CuGeSbTe (R3m, No. 160)
functional: r2SCAN+rVV10
crystallographic density D_x: 5.98 g/cm3
decomposition energy (negative if stable): 41 meV per atom
E_coh: 3.39 eV/atom
D(E_F): 0.17 per eV per atom

MgNiZrTi3O10 (P-1)
functional: hybrid DFT (HSE06)
calculated bandgap: 4.0 eV

AlGeTeY (P-3m1, No. 164)
functional: r2SCAN+rVV10
G-modulus: 20 GPa
Young's modulus of elasticity: 51 GPa

ClMnO3 (Cmc21, No. 36)
functional: HSE06+D3
volume per atom: 18 Å³ per atom

CsTe3Y2 (P63/mmc, No. 194)
functional: r2SCAN+rVV10
magnetic moment: 0.0 μB per atom

AgHgO4V (Pnma, No. 62), (011) surface
functional: DFT (r2SCAN)
surface energy γ: 0.5 J/m²

BiNa3Te3 (P213, No. 198)
functional: r2SCAN+rVV10
area-averaged γ of the equilibrium crystal shape (ECS): 0.38 J/m²
Wulff shape flatness: 1
crystal elongation from the Wulff construction: 1
ECS sphericity: 0.96
5 nm particle formation energy: -0.708 eV/atom

CuFe5O9 (P-1), element: O
functional: r2SCAN+U
surface oxygen vacancy formation energy: 0.98 eV

zincblende gallium antimonide (F-43m, No. 216)
functional: the study of doping limits (r2SCAN+rVV10, against HSE06's band edges)
E_pin(p-type) − E_VBM: -0.85 eV
n-type doping limit below the CBM: -0.12 eV

Ir3NbZn2 (R-3m, No. 166), non-spin-polarized
functional: DFT (r2SCAN)
compression modulus: 227 GPa

AgBa2Br3 (P21/m, No. 11)
functional: r2SCAN+rVV10
compression modulus: 28 GPa

BrC4Ga3Hf6Sc2 (P-6m2, No. 187)
functional: DFT (r2SCAN)
heat of formation: -0.9 eV/atom

BCoGa (Cmcm, No. 63), (010) surface, non-spin-polarized
functional: DFT (r2SCAN)
WF: 4.9 eV

CuKRbSe4V (F222, No. 22)
functional: DFT (r2SCAN)
compression modulus: 20 GPa

CsMgI3 (P63/mmc), (20-21) surface
functional: r2SCAN+rVV10
surface energy γ: 0.2 J/m²

La2O7Pd2 (Fd-3m, No. 227)
functional: hybrid DFT (HSE06)
calculated minimum vertical gap between the valence and conduction bands: 2.53 eV

K2Ti4O9 (potassium tetratitanate) (C2/m, No. 12)
functional: r2SCAN+rVV10
heat of formation: -3.2 eV/atom

Mn14FeMoN16 (I4/mmm)
functional: a learned potential, on a structure that the potential relaxed and DFT didn't
volume after relaxation with a machine-learning interatomic potential instead of DFT: 9.22 Å³ per atom
MLIP formation energy (MLIP-relaxed structure, no DFT relaxation): -0.306 eV/atom
ML-potential decomposition energy (negative if stable, structure relaxed by the potential and not by DFT): 47 meV per atom

AlAu6Ta2 (Fmmm, No. 69), (101) surface
functional: DFT (r2SCAN)
surface energy γ: 1.4 J/m²

AlCu (Pm-3m, No. 221), (221) surface
functional: DFT (r2SCAN)
WF: 4.5 eV

SrLuCuS3 (Cmcm), (130) surface
functional: DFT (r2SCAN)
surface energy γ: 0.6 J/m²

Ga2N4SnZn (I-42m, No. 121)
functional: DFT (r2SCAN)
heat of formation: -0.3 eV/atom

Tl2O (P63/mmc)
functional: r2SCAN+rVV10
compression modulus: 31 GPa

Mg30ZnFeO32 (P4/mmm)
functional: r2SCAN+U (on a learned potential's structures, which DFT didn't relax again where its forces were small, with any size correction from that potential's own relaxations)
remark: here with no correction for the supercell's size
V_O hopping barrier E_mig for the easiest percolating pathway: 2.65 eV

GeNb5S6SeW (Pm, No. 6)
functional: DFT (r2SCAN)
magnetic moment: 0.0 μB per atom

AsNThZn (P4/nmm, No. 129), elements: metals
functional: DFT (r2SCAN)
lowest E_f (antisite pair): 3.53 eV

CuGe2Hf2Zn (P42/mmc, No. 131)
functional: DFT (r2SCAN)
crystallographic density D_x: 10.72 g/cm3
decomposition energy (negative if stable): -20 meV per atom
E_coh: 4.84 eV/atom
D(E_F): 0.22 per eV per atom

Sr7GeN6 (Pbcn)
functional: DFT (r2SCAN)
volume per atom: 19 Å³ per atom
measured: volume 18.76 Å³/atom (293 K, diffraction)

AgAu2Zn2 (C2/m, No. 12)
functional: DFT (r2SCAN)
heat of formation: -0.2 eV/atom

BeSiTi (Pnma, No. 62), (111) surface
functional: DFT (r2SCAN)
surface energy γ: 2.3 J/m²

Hf18Si19 (P-4m2, No. 115)
functional: DFT (LDA)
compression modulus: 165 GPa

Ca3MnN3 (R-3), interstitial He
functional: DFT (r2SCAN)
binding energy for single-He insertion: -0.70 eV
volume change on inserting one He atom: 2.8 Å^3
change in total magnetic moment of the cell on adding one He atom: 0.00 μB